DFT results

GGA-PBEsol predicts that BaLaMn2S5 [P4/mmm] (under biaxial strain of +0.75% in the (001) plane) has a lattice constant a of 4.713 angstrom, a unit-cell parameter c of 8.769 angstrom, a crystal density of 4.657 g/cm3, a mean nearest-neighbour (NN) spacing of 2.523 angstrom, a shortest bond length from S to its first coordination sphere of 2.305 angstrom and a longest S bond length in the first coordination shell of 2.376 angstrom.
Experimentally, S (Pnnm) has a = 4.725, b = 9.104, c = 14.532 Å (diffraction, on the paper's own axes). r²SCAN+D3(BJ) gives cyclododecasulfur (S) (remark: doubtful) a lattice constant a of 4.628 angstrom.
r²SCAN predicts that Zr6IrSb2 [P-62m] (+2.4% biaxial strain in the (0001) plane) has a lattice constant a of 8.064 angstrom, a unit-cell parameter c of 3.597 angstrom, a crystal density of 8.059 g/cm3, a mean nearest-neighbour (NN) spacing of 2.889 angstrom, a shortest bond length from Ir to its first coordination sphere of 2.697 angstrom and a longest Ir bond length in the first coordination shell of 2.697 angstrom.
GGA-PBEsol predicts that Ta4RuCo7 [P2/m] (under biaxial strain of -1.2% in the (001) plane) has a lattice constant a of 4.713 angstrom, a b of 4.660 angstrom, a unit-cell parameter c of 6.784 angstrom, a crystal density of 13.79 g/cm3, a mean nearest-neighbour (NN) spacing of 2.459 angstrom and a shortest bond length from Co to its first coordination sphere of 2.316 angstrom.
r²SCAN gives Sr2OTe [P4/nmm] a lattice constant a of 4.790 angstrom, a unit-cell parameter c of 9.544 angstrom, a crystal density of 4.835 g/cm3 and a mean nearest-neighbour (NN) spacing of 2.662 angstrom.
HSE gives MgScNO [Pbcm] a lattice constant a of 7.298 angstrom, a b of 6.141 angstrom, a unit-cell parameter c of 4.393 angstrom, a crystal density of 3.349 g/cm3, a mean nearest-neighbour (NN) spacing of 2.053 angstrom and a shortest bond length from N to its first coordination sphere of 2.090 angstrom.
GGA-PBE gives Zr2Fe8Co13B6 [Fm-3m] a lattice constant a of 10.64 angstrom.
rev-vdW-DF2 predicts that VSn2PtS8 [P2/m] has a lattice constant a of 6.226 angstrom, a b of 3.559 angstrom, a unit-cell parameter c of 11.10 angstrom, a crystal density of 4.994 g/cm3, a mean nearest-neighbour (NN) spacing of 2.488 angstrom and an angle between the a and c axes of the conventional cell of 90.10 degrees.